Calculated properties

Calculations on Gd₂Te₄SO₁₄ (space group P1̄) with DFT-r2SCAN yield an average volume per atom of 14.8 Å³ per atom. When it is measured, the volume is 14.42 Å³/atom (100 K, diffraction).
With r2SCAN+rVV10, we obtain for BaBe₂Cl₆ (space group C2/c) an average volume per atom of 25.2 Å³ per atom.
Calculations on CsTaN₂ (space group I4̄2d) with DFT-r2SCAN yield an average volume per atom of 21.3 Å³ per atom.
With r2SCAN+rVV10, we obtain for Cs₂TcBr₅F (space group I4mm) an average volume per atom of 32.4 Å³ per atom.
Calculations on Sc3Zr2N4 (space group R-3m) with DFT-r2SCAN yield an average volume per atom of 13.2 Å³ per atom.
With r2SCAN+rVV10, we obtain for C₄H₁₀CaN₂O₁₀ (space group C2/c) an average volume per atom of 9.0 Å³ per atom. In the lab, C4H10CaN2O10 (C2/c) shows a volume of 9.79 Å³/atom (293 K, diffraction).
Calculations on Cd(NH₃)₂I₂ (space group C2/m) with r2SCAN+rVV10 yield an average volume per atom of 15.8 Å³ per atom.
With DFT-r2SCAN, we obtain for Co6GeSi (space group P4/mmm) an average volume per atom of 11.2 Å³ per atom.
With r2SCAN+rVV10, we obtain for C₁₂H₈MnN₂O₄ (space group C2/c) an average volume per atom of 9.6 Å³ per atom.
With DFT-r2SCAN, we obtain for Mg4RhAu3 (space group P4/mmm) an average volume per atom of 16.8 Å³ per atom.
With r2SCAN+rVV10, we obtain for Cs2AcScSe4 (space group P2/m) an average volume per atom of 33.6 Å³ per atom.
With DFT-r2SCAN, we obtain for TlHP2O7 (space group P21/c) an average volume per atom of 12.9 Å³ per atom. Experiment gives it a volume of 12.65 Å³/atom (295 K, diffraction).
With DFT-r2SCAN, we obtain for Sr₄Ag₂In (space group R3̄m) an average volume per atom of 35.0 Å³ per atom.
Calculations on AgVF₆ (space group C2/m) with DFT-r2SCAN yield an average volume per atom of 14.4 Å³ per atom.
With DFT-r2SCAN, we obtain for SrPd4SbP2 (space group P4/mmm) an average volume per atom of 18.4 Å³ per atom.
Calculations on BaBi2S4 (space group Cc) with r2SCAN+rVV10 yield an average volume per atom of 26.9 Å³ per atom.